Zr3Ni2Cu (#65) | PBEsol | calculated band gap 0.00 eV
ZrTi2SnS8 (C2/m), +1.5% shear strain between [010] and [001] | GFN1-xTB (tight binding) | calculated band gap 0.00 eV
C18H8N4Se2 (#12), pressure: 1 GPa | r2SCAN | calculated band gap 0.00 eV
ZrNi2Hg3 (P6/mmm) | r2SCAN | calculated band gap 0.00 eV
Mo17O47 (#10) | HSE06 | calculated band gap 0.00 eV
Ga2Al3NP4 (R3m) | evGW0@r2SCAN | calculated band gap 1.34 eV
PdV7Ge4 (P-3m1) | HSE06 | calculated band gap 0.00 eV
orthorhombic SrSnO3 (Pnma), +1.8% shear strain between [001] and [010] | RS-DDH | calculated band gap 4.38 eV; vs measured: unstrained SrSnO3 (Pnma): band gap 3.88 eV (powder, optical absorption edge)
Sr3Mg2Ag2Bi4 (#164), -2.4% (0001) biaxial strain | PBEsol | calculated band gap 0.00 eV
SiH2Br2 (#15), pressure: 4 GPa | r2SCAN | calculated band gap 5.13 eV
lithium pertechnetate (LiTcO4) (#63) | HSE06 | calculated band gap 4.76 eV
La2SbO2 (#139), fixed Y2SbO2 cell | optB88-vdW | calculated band gap 0.00 eV; vs measured: La2SbO2 (anti-ThCr2Si2 type tetragonal, I4/mmm): band gap 0.17 eV (film, optical absorption)
chalcopyrite zinc silicon phosphide, -2.4% (110) biaxial strain | HSE06 | calculated band gap 1.67 eV; vs measured: unstrained ZnSiP2 (I-42d): band gap 2.14 eV (124 K, pseudodirect or indirect, weak, E perpendicular to c, possibly defect-related, absorption)
MoWCo4Ni2 (#65), under biaxial strain of +2.4% in the (010) plane, other dimensions fixed | HSE12+SOC | calculated band gap 0.00 eV
γ-Cu3Sn, pressure: 8 GPa | LDA | calculated band gap 0.00 eV; vs measured: Cu3Sn (phase not stated) at ambient pressure: band gap 0 eV (a metal, no gap)
BrI (#63), under biaxial strain of -3% in the (001) plane, other dimensions fixed | rev-vdW-DF2 (remark: doubtful: it relaxed to a cell whose proportions differ from the given one's by over 8%) | calculated band gap 0.82 eV
Au3Cu (Pm-3m), +1% biaxial strain in the (110) plane | LDA | calculated band gap 0.00 eV; vs measured: unstrained Au3Cu (ordered L1_2, Pm-3m): band gap 0 eV (metallic, no gap)
Sc2NbVO8 (Amm2) | r2SCAN | calculated band gap 3.59 eV
ordered PbSe0.8Te0.2 (#139) | HSEsol | calculated band gap 0.58 eV
Mg3GaSn4 (#47), under biaxial strain of +1% in the (001) plane, other dimensions fixed | PBEsol | calculated band gap 0.00 eV
PtNiF2 (R-3m) | HSE06 | calculated band gap 0.00 eV
TaMoW2 (#225) | HSE06 | calculated band gap 0.00 eV
KScBi2O6 (R3), R3 order with 25% unlike pairs | AM05 | calculated band gap 1.88 eV
Rb3NbO8 (#121) | evGW@r2SCAN | calculated band gap 7.01 eV
Zr6CrAs2 (#189), pressure: 15 GPa | MS2 | calculated band gap 0.00 eV
LaAgSeTe (#166) | HSE06 | calculated band gap 2.06 eV
ordered GaSe0.625S0.375 (#156), +1% (0001) biaxial strain | HSE06@PBE | calculated band gap 1.73 eV
calcium phosphide (Ca3P2) (#194) | DSH | calculated band gap 2.60 eV
Pb6CdSTe6 (#160) | HSE06 | calculated band gap 0.98 eV
Zn3Sn3S4Se2 (#12) | HSE06 | calculated band gap 0.00 eV
Na2MnSiSe4 (#81), +0.5% (100) biaxial strain | GW (G₀W₀@r2SCAN) | calculated band gap 3.16 eV
indium monosulfide (InS) (#216), pressure: 1.5 GPa | LDA | calculated band gap 0.00 eV; vs measured: InS (Pnnm) at ambient pressure: band gap 1.9 eV (single crystal, 300 K, optical measurements)